Simulation summary

When NdCsS2 (P63/mmc) ((0001) in-plane biaxial strain of +1.5%) is calculated with DFT (PBEsol), the net spin moment is 0.75 μ_B/atom.
We ran PBEsol+SOC on MgMnNi4Au2N2 (I4/mmm) (remark: not the ground state) and found that its net spin moment is 0.36 μ_B/atom.
We ran DFT (LDA) on Ni3Rh2 (Immm) ((100) in-plane biaxial strain of -1.5%, no out-of-plane cell relaxation) and found that its net spin moment is 0.00 μ_B/atom.
In the lab, AlFe2B2 (Cmmm) shows a net moment of 0.48 μB/atom (at 2 K, by magnetometry, on a single crystal). When AlFe2B2 MAB phase is calculated with DFT (LDA), the net spin moment is 0.55 μ_B/atom.